Compound; Symmetry; Case; experimental value; Functional; Computed energy band gap [eV]
Pb3Si3N8; R3; on the lattice of Ge3Si3N8; -; PBEsol; 1.1
rhombohedral MoSeTe; R3m; biaxially strained by +2.4% in the (0001) plane; -; GW (G₀W₀@PBEsol); 0.8
orthorhombic Nb5MoN6; Amm2; -; -; LDA; 0.0
trigonal Ga3Al3N3As2P; P31m; biaxially strained by -3.6% in the (0001) plane; -; PBEsol; 0.0
tetragonal Ba2SnTiO6; P4/mmm; constrained to the Sr2SnTiO6 lattice; -; PBE+U; 2.2
cubic Zr3Sn; Fm-3m; -; Zr3Sn (A15, Pm-3n): band gap 0 eV (a metal, no gap); PBE; 0.0
cubic perovskite PbSnO3; Pm-3m; at 5 GPa; PbSnO3 (Fd-3m) at ambient pressure: band gap 2.8 eV (powder, UV-vis diffuse reflectance); HSEsol; 3.4
hexagonal ScTlS2; P63/mmc; strained +5.4% in shear between [0001] and [1-100]; unstrained ScTlS2 (P63/mmc): band gap 1.51 eV (optical); HSE06; 1.4
MoReTe4; P-6m2; at 3 GPa; -; vdW-DF-C09; 0.0
cubic SrTiO3; Pm-3m; biaxially strained by -1% in the (111) plane; unstrained SrTiO3 (cubic perovskite, Pm-3m): band gap 3.2 eV; GLLB-SC; 3.8
orthorhombic TiNbGe2Si2; F222; -; -; revPBE; 0.0
monoclinic GaAl4P5; Cm; biaxially strained by -2% in the (001) plane; -; PBE0@PBE; 2.7
orthorhombic Ti3Hf3N8; Imm2; -; -; LDA; 0.8
monoclinic Sb2STe2; Cm; P = 4.5 GPa; -; PBEsol+D3; 0.0
tetragonal TlLi3H8N4; I-4; -; -; WC; 1.7
cubic YRh3C; Pm-3m; +1.5% uniaxial deformation along [111]; -; PBE0; 0.0
rhombohedral perovskite KNbO3; -; -; -; PBE; 2.5
monoclinic Ga2Al2NP3; Cm; -; -; PBEsol+D3; 0.9
ZrSnS2Se2; -; two-dimensional (2D) nanosheet, uniaxially strained by +1% along a shortest lattice vector; -; PBEsol; 0.0
tetragonal Cd2SSe; P4/mmm; -; -; AM05; 0.0
rhombohedral AsBN2; R3m; -; -; r²SCAN+rVV10; 1.6
monoclinic ZrHfSiO6; P2; P = 1.5 GPa; -; HSE06@PBE; 6.3
rhombohedral AgYS2; R-3m; constrained to the NaYS2 lattice; -; r2SCAN; 2.2
tetragonal perovskite PbTiO3; -; -; -; LDA; 1.7